{"formula": "F4 La2 Sr1 Te2", "sg": "I4/mmm", "case": "+2% [001] uniaxial strain", "xc": "HSE12s", "computed smallest direct gap [eV]": 1.319}
{"formula": "C2HgN2", "sg": "I-42d", "case": "at 6 GPa", "xc": "HSE06+D3", "relative change in volume ΔV/V0 [%]": -22.45}
{"formula": "Hf5 In1 N4", "sg": "C2/m", "xc": "GGA-PBEsol", "V/N [Å^3/atom]": 13.9}
{"formula": "B1 Pt3 Sr1", "sg": "P4mm", "case": "keeping the CaPt3B lattice", "xc": "PET-OMat-S (machine-learned potential)", "elastic stiffness c44 [GPa]": 43.37, "Poisson's ratio (Voigt–Reuss–Hill average)": 0.366, "isotropic aggregate VP [km s⁻¹]": 4.261, "isotropic aggregate VS [km s⁻¹]": 1.957, "Debye temperature derived from elastic moduli [K]": 260.1}
{"formula": "NiAs-type IrSn", "sg": "P6_3/mmc", "measured": "volume = 19.05 Å³/atom (diffraction)", "xc": "HSE", "V/N [Å^3/atom]": 19.3}
{"formula": "C12H4F4Cl2Se2", "sg": "P-1", "case": "-1.5% axial strain along [010] at fixed cross-section", "xc": "HSE06+D3", "computed smallest direct gap [eV]": 2.644, "strain energy [meV per atom]": 1.039, "σ (uniaxial, tension positive) [GPa]": -1.186}
{"formula": "full-Heusler TiFe2Ge", "sg": "Fm-3m", "xc": "HSE", "heat of formation [eV/atom]": -0.09}
{"formula": "S1 Se3 Sn3 Te2", "sg": "P3m1", "case": "P3m1 configuration, 25% heteroatomic pairs", "xc": "PBEsol+D3(BJ)", "computed band gap [eV]": 0.00}
{"formula": "Ga3 Ni2 Y2", "sg": "C2/m", "xc": "PET-OMat-S (machine-learned potential)", "V/N [Å^3/atom]": 17.8}
{"formula": "Be1 Cu1 Se2", "sg": "I-42d", "xc": "PET-OMat-S (machine-learned potential)", "V/N [Å^3/atom]": 19.0}
{"formula": "F2 Ga1 H4 La1", "sg": "I4/mmm", "xc": "vdW-DF", "remark": "doubtful", "me* [m₀]": 0.93}
{"formula": "Cd1 Hf2 Mo1", "sg": "P4/mmm", "case": "keeping the Hf2MoIn lattice", "xc": "r²SCAN", "mean nearest-neighbour distance [Å]": 2.911, "average Cd-site bond length (14 nearest neighbors) [Å]": 3.212}
{"formula": "Mg2HfAl", "sg": "P4/mmm", "xc": "HSEsol", "computed band gap [eV]": 0.00}
{"formula": "Hf3 N4 Nb3 O6", "sg": "Amm2", "xc": "HSE", "remark": "doubtful: it includes the strain energy of another functional's geometry", "heat of formation [eV/atom]": -2.35}
{"formula": "B1 Pt2", "sg": "P4/mmm", "xc": "r²SCAN", "heat of formation [eV/atom]": -0.11}
{"formula": "Li3PS4", "sg": "I-42m", "xc": "GGA-PBEsol", "heat of formation [eV/atom]": -0.95}